Computed values

With DD-RSH-CAM, we obtain for lithium metavanadate (space group R3c) a calculated energy gap of 4.68 eV. Measurements on LiVO3 (C2/c) find a band gap of 3.1 eV (powder, 295 K, diffuse reflectance). With r²SCAN+rVV10, we obtain for GeAs₄Se₈ (space group F4̄3m) an E_form of -0.13 eV atom⁻¹. Calculations on the (11-20) surface of La12Sc7Ga12SbO48 (space group R-3) with r²SCAN yield a γ_surf of 1.23 J m⁻². Calculations on Pt₄Ge₃Sb₂Te₃ (space group P1̄) with r²SCAN+rVV10 (remark: without spin-orbit coupling) yield a calculated energy gap of 0.00 eV. With r²SCAN+U, with HSE06's ε∞, we obtain for nickel(II) metavanadate (space group C2/m) a highest Γ-point phonon frequency including LO–TO splitting of 1004 1/cm and a birefringence Δn at zero frequency of 1.38. Calculations on Al₃PtCo₂ (space group P3̄m1) with r²SCAN yield a bulk modulus B0 of 179 GPa. With r²SCAN, we obtain for the (10-11) surface of CrN2 (space group P63/mmc) (no spin) a γ_surf of 2.73 J m⁻². Calculations on Be₂MgSe₃ (space group Cc) with r²SCAN+rVV10 yield a calculated density of 3.91 g/cm3, a decomposition energy ΔEd (compound minus competing phases) of 56 meV atom⁻¹ and a cohesive energy of 4.01 eV atom⁻¹. With r²SCAN, we obtain for MgGe₃O₆ (space group P312) a bulk modulus B0 of 129 GPa. With r²SCAN, we obtain for Fe₃LiTe₄ (space group P4̄3m) a mean atomic volume of 28.6 A^3/atom. With r²SCAN, we obtain for calcium metaniobate (space group C2/m) a calculated density of 4.31 g/cm3, a decomposition energy ΔEd (compound minus competing phases) of 16 meV atom⁻¹ and a cohesive energy of 6.65 eV atom⁻¹. In the lab, CaNb2O6 (orthorhombic, Pbcn) shows a density of 4.78 g/cm³ (single crystal, X-ray density, X-ray diffraction). With Eliashberg theory (on r²SCAN's linear response, with PBEsol's spin-orbit correction), we obtain for YbRuSi3 (space group I4mm) (spin-orbit: if heavy) a logarithmic moment ω_log of the Eliashberg spectral function at the r2SCAN level, after any spin-orbit correction of 15.9 meV. With r²SCAN, we obtain for ZnCaSiH (space group P4/nmm) a bulk modulus B0 of 50 GPa. With r²SCAN+rVV10, we obtain for a PbAs₂Po₄(001) slab (space group C2/m) a γ_surf of 0.26 J m⁻². With r²SCAN+rVV10, we obtain for gamma′-gallium monoselenide a bulk modulus B0 of 32 GPa. As measured, GaSe (P-6m2) has a bulk modulus of 28.6 GPa (the Reuss average, which is a lower bound, from measured elastic constants). Calculations on Ga₈Ge₂As₈H₉Cl₈F (space group P3m1) with HSE06 yield a calculated smallest direct band-gap energy Eg,dir of 1.24 eV and a calculated energy gap including spin-orbit interaction of 1.13 eV. With the Boltzmann equation for a metal (r²SCAN, scaled by Ziman's formula, with PBEsol's spin-orbit correction), we obtain for HfScB₄ (space group P6/mmm) (spin-orbit: if heavy) a ρph(77 K) from Ziman's formula (r2SCAN, with any SOC correction) of 0.48 μΩ cm. With r²SCAN, we obtain for copper aluminium disulphide (space group Pmc2₁) an E_form of -0.96 eV atom⁻¹. Calculations on CdTiO3 (space group Pna21) with r²SCANh yield a static dielectric constant κ of 112.9. As measured, CdTiO3 (orthorhombic distorted perovskite, Pnma) has a static permittivity of 250 (298 K). Calculations on Ga₂GeO₅ (space group Imm2) (temperature: 300) with Boltzmann equation in the hybrid HSE06 yield an orientationally averaged κph at T = 300 K from the BTE with HSE06 force constants of 18.38 W m⁻¹ K⁻¹, a smallest eigenvalue of the HSE06 κl tensor at 300 K of 11.8 W m⁻¹ K⁻¹, a max-to-min anisotropy ratio of the phonon thermal conductivity at 300 K from HSE06 BTE calculations of 2.62, an average phonon broadening relative to mode frequency at 300 K from the BTE with the HSE06 hybrid functional of 1.51 % and a wave-like tunneling fraction of κL at 300 K from the Boltzmann transport equation with HSE06 of 1.64 %. With DD-r²SCANH with spin-orbit coupling, we obtain for stannite-type ZnCu₂SiTe₄ a DD-r2SCANH minimum direct gap minus fundamental gap of 0.11 eV. Calculations on Cu3Ge (space group P63/mmc) with r²SCAN, at 300 K with vibrations yield a V(300 K) from r2SCAN with phonon contributions of 12.61 A^3/atom. Calculations on HgCs₂Ge (space group Cmcm) with r²SCAN yield a modulus of rigidity of 5 GPa and an E-modulus of 12 GPa. Calculations on CdMgCs₂Br₆ (space group Fm3̄m) (temperature: 600, bands: hse06, doping: 21) with Boltzmann transport at a constant relaxation time (r²SCAN's bands fitted to HSE06's, with spin-orbit coupling) yield a maximum p-type power factor at 600 K (τ = 10 fs) of 28.7 μW/(cm K²), a maximum p-type power factor along the best axis at 600 K (τ = 10 fs) of 28.7 μW/(cm K²) and a best-to-worst-axis S²σ ratio at 600 K, at the hole concentration that maximizes the best-axis S²σ of 1.0. With r²SCAN+U, we obtain for Rh₂GaFeO₆ (space group Pc) a maximum on-site magnetic moment of 3.88 μ_B, a saturation magnetisation μ_0M_s of 0.00 T and an energy of the lowest non-ferromagnetic order relative to the ferromagnetic state of -90 meV per magnetic atom. With HSE06, we obtain for magnesium difluoride (space group Pbcn) a total magnetic moment per atom of 0.00 μB per atom. With r²SCAN+U, we obtain for vanadyl arsenate (space group Cc) an a-axis lattice thermal conductivity κ_lat at 300 K (r2SCAN+U, phonon BTE) of 5.50 W m⁻¹ K⁻¹, a lattice thermal conductivity along the b axis at 300 K (BTE, r2SCAN+U) of 2.61 W m⁻¹ K⁻¹, a phonon thermal conductivity in the c direction at 300 K from the BTE with r2SCAN+U force constants of 5.26 W m⁻¹ K⁻¹, a r2SCAN+U Boltzmann-transport lattice thermal conductivity κl along the highest-κ direction at 300 K of 6.28 W m⁻¹ K⁻¹, a phonon mean free path at 50% cumulative lattice thermal conductivity at 300 K (BTE, r2SCAN+U) of 19.2 nm and an average lattice thermal conductivity of the isotopically pure crystal at 300 K (BTE, r2SCAN+U) of 3.98 W m⁻¹ K⁻¹. With r²SCAN+rVV10, we obtain for Na₆TlN₂₁ (space group R3̄) a total magnetic moment per atom of 0.00 μB per atom. Calculations on ilmenite-type NaNbO3 (space group R-3) with DD-r²SCANH with spin-orbit coupling yield a calculated energy gap of 6.90 eV. In experiments on NaNbO3 (Pbcm), the band gap is 3.4 eV (approximate typical value). Calculations on YSr₃O₄ (space group P2/c) with r²SCAN+rVV10 yield a bulk modulus B0 of 111 GPa. With PBEsol, with HSE06's band energies, we obtain for Cu₂Mg₂Ca₃As₄ (space group P3̄m1) (carriers: electrons) an n-type density-of-states effective mass from HSE06 bands of 1.60 m0. With HSE06+D3, we obtain for Sn9W4S23 (space group P3) a total magnetic moment per atom of 0.00 μB per atom.